Computed values

intermetallic Pd3Pt4Al (I4/mmm) | r2SCAN | shear modulus 64 GPa
Fm-3m YSb(100) on I-4 BPO4(100) | r²SCAN+rVV10 with HSE06 band edges (remark: this method failed a lab check: a barrier's change between two metals on one substrate) | electron barrier 1.06 eV | hole barrier 8.58 eV
GaAs/AlxGa1−xAs (x = 0.375) heterostructure, pseudomorphic on Al0.9375Ga0.0625As(001) | HSE06 + spin-orbit coupling | electron barrier from the first layer into the second 0.292 eV | hole barrier from the first layer into the second 0.223 eV | theoretical first layer's gap 1.27 eV | theoretical second layer's gap 1.79 eV
AlxGa1−xAs (x = 0.5)/GaAs1−xPx (x = 0.3125) heterostructure, pseudomorphic on GaAs(110) | HSE06 + spin-orbit coupling | electron barrier from the first layer into the second -0.255 eV | hole barrier from the first layer into the second -0.183 eV | theoretical first layer's gap 1.94 eV | theoretical second layer's gap 1.50 eV
Fm-3m CdF2(110) on Fd-3m Si(110), fit 2 | r²SCAN+rVV10 | work of separation 2.09 J/m² | shortest distance across 1.68 Å | interface dipole -1.04 eV
CdGeAs2(110)/LaVO4(010) interface, fit 2 | r²SCAN+rVV10 with HSE06 band edges | valence offset (film less substrate) 3.99 eV | conduction offset (film less substrate) -0.677 eV
KSmS2(10-14) on SrS(100) | r²SCAN+rVV10 | work of separation 1.07 J/m² | shortest distance across 2.87 Å | interface dipole 0.383 eV
NdTe(100) on trigonal La2O3(0001) | r²SCAN+rVV10 (remark: this method failed a lab check: work of separation) | work of separation 0.801 J/m²
Pbca PdS2(001) on F-43m GaAs(100) | r²SCAN+rVV10 with HSE06 band edges | valence offset (film less substrate) -0.257 eV | conduction offset (film less substrate) -0.657 eV
LaSeF(0001) on Sb2Te3(0001) | r²SCAN+rVV10 | work of separation 0.244 J/m² | shortest distance across 3.18 Å | interface dipole 0.0486 eV
Ba2Nb5O9(001) on Si2N2O(010) | r²SCAN+rVV10 | shortest distance across 1.74 Å | interface dipole -2.35 eV
Heusler Ni2HfAl, compare: structure | BEEF-vdW | formation energy in BEEF-vdW -0.633 eV per atom | spread of the formation energy over BEEF-vdW's ensemble 0.040 eV per atom | spread of the energy above the lower structure in its try's report 39 meV per atom | share of the ensemble in which it lies below the lower structure in its try's report 58 %; vs measured: formation enthalpy -232.8 kJ/mol (high-temperature direct synthesis calorimetry)
interface between CuAu(101) and Ta2O5(111) (B-type pentoxide structure) | r²SCAN+rVV10 | spacing 1.93 Å
NdRhO3(100)/MgF2(100) interface | r²SCAN+rVV10 with HSE06 band edges (remark: 4f levels left out) | valence offset (film less substrate) 3.93 eV | conduction offset (film less substrate) -3.44 eV
Sn(101) on Cs(110) | r²SCAN+rVV10 | work of separation 0.805 J/m² | shortest distance across 3.65 Å | contact potential 1.97 eV
CaTiO3(010) on Ba2TiSi2O8(100) | r²SCAN+rVV10 | work of separation 0.890 J/m² | shortest distance across 1.95 Å | interface dipole 1.20 eV